First-principles data

Calculations on SrCaTi2O6 in Imm2 with SevenNet-0 (machine-learned potential) yield a volume of 11.9 Å³ per atom.
With PBE, we obtain for calcium hydride fluoride in F-43m a volume of 13.6 Å³ per atom.
With PET-OMAD-S (machine-learned potential), we obtain for Sc2InGaN4 in P3m1 a volume of 13.8 Å³ per atom.
With optB88-vdW, we obtain for MoReTe4 in Cm a volume of 27.3 Å³ per atom.
Calculations on MgPb2S2Se in P3m1 with PBEsol yield a volume of 30.4 Å³ per atom.
Calculations on LiCd in P-6m2 with PET-OMat-S (machine-learned potential) yield a volume of 20.1 Å³ per atom.
With PBE, we obtain for TaWC2 in P-3m1 a volume of 11.2 Å³ per atom.
Calculations on orthorhombic platinum silicide in Pnma with PET-MAD-S 1.6 (machine-learned potential) yield a volume of 15.2 Å³ per atom. In experiments on it, the volume is 14.95 Å³/atom (diffraction).
Calculations on ordered Zr0.75Hf0.25O2 in P4/mmm (at 3 gigapascals) with r2SCAN yield a volume of 10.8 Å³ per atom.
Calculations on orthorhombic NiGe in Pnma with PBE yield a volume of 13.7 Å³ per atom. Measurements on it find a volume of 13.40 Å³/atom (diffraction).
Calculations on Hf2VTiN4 in Cmmm with PBEsol yield a volume of 10.4 Å³ per atom.
Calculations on In3GaP2As2 in Pm with PBEsol yield a volume of 25.4 Å³ per atom.
With PBE+U, we obtain for V8TlO13 in P1 a volume of 11.8 Å³ per atom.
Calculations on CaMgPt6O8 in Pm-3 (biaxially strained by +1% in the (110) plane) with PBE yield a volume of 12.4 Å³ per atom.
Calculations on hexagonal gallium nitride with PBEsol+D3(BJ) yield a volume of 11.3 Å³ per atom. Measurements on it find a volume of 11.52 Å³/atom (diffraction).
Calculations on SnSb2Se2Te2 in R3m (uniaxial strain ∥ [1-100]: +3%) with LDA yield a volume of 28.5 Å³ per atom.
Calculations on WIr2Al in Fm-3m with MACE-MPA-0 (machine-learned potential) yield a volume of 14.8 Å³ per atom.
Calculations on MnCoO3 in R-3 with PBE+U yield a volume of 10.0 Å³ per atom.
Calculations on FeNiAsBr in P3m1 with MACE-MPA-0 (machine-learned potential) yield a volume of 18.8 Å³ per atom.
With PBE+D3(BJ), we obtain for 3C-SiC in F-43m a volume of 10.3 Å³ per atom. Experimentally, SiC (F-43m) has a volume of 10.35 Å³/atom (diffraction).
Calculations on MnCoNi4Al4 in P4mm (+3% biaxial strain in the (001) plane) with SevenNet-0 (machine-learned potential) yield a volume of 12.1 Å³ per atom.
Calculations on CuGaSSe in P-6m2 with PBE+D3(BJ) yield a volume of 21.5 Å³ per atom.
With PBE, we obtain for defect chalcopyrite mercury thiogallate (uniaxial strain ∥ [001]: +2%) a volume of 24.0 Å³ per atom. As measured, unstrained HgGa2S4 (I-4) has a volume of 22.21 Å³/atom (diffraction).
Calculations on CoPdSi2 in P4/mmm with PBEsol yield a volume of 12.1 Å³ per atom.